SrLaNi3O7 (Cm) was studied in r²SCAN, where its largest local magnetic moment (spin contribution) equals 1.840 Bohr magnetons.
Li$_4$Ag$_2$CoO$_4$ (P4$_2$/nmc, No. 137) was studied in PBE+U, where its largest local magnetic moment (spin contribution) equals 2.660 Bohr magnetons.
Li$_5$Mn$_3$P$_4$O$_{16}$ (Pm, No. 6) was studied in PBE+U, where its largest local magnetic moment (spin contribution) equals 4.600 Bohr magnetons.
MoCr$_3$O$_8$ (Cmmm, No. 65) was studied in HSE, where its largest local magnetic moment (spin contribution) equals 2.778 Bohr magnetons.
Within PW91, KNaNiF$_4$ (I4mm, No. 107) (-1% uniaxial strain along [110]) is found to have a largest local magnetic moment (spin contribution) of 1.688 Bohr magnetons.
RbVCl$_3$ (P6$_3$/mmc, No. 194) (+2.25% biaxial strain in the (0001) plane) was studied in DFT-LDA, where its largest local magnetic moment (spin contribution) equals 2.053 Bohr magnetons, its strain energy equals 4.370 meV/atom and its average of the two in-plane principal stresses (tension taken as positive) equals 1.300 GPa. Measurements on unstrained RbVCl3 (P63/mmc) find an ordered moment of 2.31 μB (for V, neutron diffraction).
CrF$_3$ (R-3c, No. 167) (+3.6% biaxial strain in the (0001) plane, other dimensions held) was studied in GGA-PBEsol, where its largest local magnetic moment (spin contribution) equals 2.381 Bohr magnetons, its strain energy equals 6.585 meV/atom and its average of the two in-plane principal stresses (tension taken as positive) equals 2.387 GPa. When unstrained CrF3 (rhombohedral VF3 type, R-3c) is measured, the ordered moment is 3 μB (for Cr, neutron diffraction).
Within GGA-PBEsol, NbMoO5 (Amm2) (remark: doubtful) is found to have a largest local magnetic moment (spin contribution) of 0.491 Bohr magnetons.
Ni3Cu4 (C2/m) (+1% uniaxial strain along [010]) was studied in GGA-PBEsol, where its largest local magnetic moment (spin contribution) equals 0.107 Bohr magnetons, its strain energy equals 0.565 meV/atom and its σ (uniaxial, tension positive) equals 1.899 GPa.
Within DFT-LDA, Ge$_2$VBiS$_5$ (P3m1, No. 156) (at 1.5 GPa) is found to have a largest local magnetic moment (spin contribution) of 2.369 Bohr magnetons.
K$_{14}$Co$_2$O$_9$ (P-3, No. 147) was studied in r²SCAN, where its largest local magnetic moment (spin contribution) equals 2.580 Bohr magnetons.
MnS (R-3m, No. 166) was studied in DFT-LDA, where its largest local magnetic moment (spin contribution) equals 3.944 Bohr magnetons, its isotropic shear modulus μ (Hill approximation) equals 52.64 GPa, its modulus of elasticity (Hill average) equals 133.0 GPa, its C11 equals 166.3 GPa, its C12 equals 50.26 GPa and its C13 equals 65.37 GPa. As measured, MnS (α, Fm-3m) has an ordered moment of 5 μB (for Mn, 4.2 K).